DFT results

Q: What does HSE06 hybrid DFT give for BST50 (BaSrTi2O6) in I4mm, tetragonal?
A: The computed smallest valence-to-conduction band separation at the same k-point is 3.38 eV, the computed SOC-corrected band gap is 3.38 eV, the ρ_calc is 5.59 g/cm³ and the energy above the convex hull of competing phases is 9 meV/atom.
When Ba0.5Sr0.5TiO3 (alloy, Pm-3m) is measured, the optical gap is 3.96 eV (film). When BaSrTi2O6 (alloy, Pm-3m) is measured, the smallest direct gap is 3.96 eV (film, optical transmittance).

Task: estimate the HSE06 hybrid DFT result for Zn3Se2S in Cc, monoclinic.
Answer: computed smallest valence-to-conduction band separation at the same k-point 2.74 eV and computed SOC-corrected band gap 2.64 eV

Q: What does HSE06 hybrid DFT give for wurtzite-stannite copper zinc germanium sulfide?
A: The computed smallest valence-to-conduction band separation at the same k-point is 1.80 eV and the computed SOC-corrected band gap is 1.80 eV.
Experimentally, Cu2ZnGeS4 (Pmn21) has a smallest direct gap of 2.38 eV (300 K, electrolyte electroreflectance) and a band gap of 2.25 eV (wurtz-stannite, direct).

Task: estimate the HSE06 hybrid DFT result for lutetium arsenate (LuAsO4) in I41/amd, tetragonal.
Answer: computed smallest valence-to-conduction band separation at the same k-point 5.95 eV

Q: What does HSE06+D3 give for Cd2TeS in P3m1?
A: The computed smallest valence-to-conduction band separation at the same k-point is 0.93 eV, the computed SOC-corrected band gap is 0.64 eV, the ρ_calc is 5.55 g/cm³ and the energy above the convex hull of competing phases is 53 meV/atom.

Q: What does r2SCANh give for Ca3Ga2Ge3O12 garnet?
A: The computed smallest valence-to-conduction band separation at the same k-point is 4.98 eV, the ρ_calc is 4.87 g/cm³ and the energy above the convex hull of competing phases is -49 meV/atom.

Task: estimate the HSE06 hybrid DFT result for Tl2ZrB2O6 in R-3m, rhombohedral.
Answer: computed smallest valence-to-conduction band separation at the same k-point 4.78 eV

Task: estimate the HSE06 hybrid DFT result for ZnCu2GeSe2S2 in Pmn21, orthorhombic.
Answer: computed smallest valence-to-conduction band separation at the same k-point 1.45 eV
As measured, ZnCu2GeSe2S2 (alloy, I-4) has a band gap of 1.69 eV (film, external quantum efficiency edge).

Q: What does HSE06 hybrid DFT give for ZnFeO4 (zinc iron oxide) in P2/c, monoclinic?
A: The computed smallest valence-to-conduction band separation at the same k-point is 1.18 eV.

Task: estimate the HSE06 hybrid DFT result for InGe3C3N in Pm, monoclinic.
Answer: computed smallest valence-to-conduction band separation at the same k-point 3.16 eV and computed SOC-corrected band gap 2.69 eV

Q: What does HSE06 hybrid DFT give for MgZrO3 in R-3?
A: The computed smallest valence-to-conduction band separation at the same k-point is 6.34 eV, the computed SOC-corrected band gap is 6.31 eV, the ρ_calc is 4.70 g/cm³ and the energy above the convex hull of competing phases is 65 meV/atom.

Q: What does HSE06 hybrid DFT give for BaSrMgWO6 in F-43m?
A: The computed smallest valence-to-conduction band separation at the same k-point is 4.40 eV and the computed SOC-corrected band gap is 4.32 eV.

Task: estimate the HSE06 hybrid DFT result for Y6TeO12 in R-3, rhombohedral.
Answer: computed smallest valence-to-conduction band separation at the same k-point 4.91 eV

Task: estimate the HSE06 hybrid DFT result for MnCaO2Cl in C2/m, monoclinic.
Answer: computed smallest valence-to-conduction band separation at the same k-point 3.03 eV

Q: What does HSE06 hybrid DFT give for Ca2Sn3O8 (calcium tin oxide) in C2/m, monoclinic?
A: The computed smallest valence-to-conduction band separation at the same k-point is 4.60 eV.

Q: What does HSE06 hybrid DFT give for Gd2ZrO5 (gadolinium zirconium oxide) in P21/c, monoclinic?
A: The computed smallest valence-to-conduction band separation at the same k-point is 5.53 eV, the ρ_calc is 7.30 g/cm³ and the energy above the convex hull of competing phases is 39 meV/atom.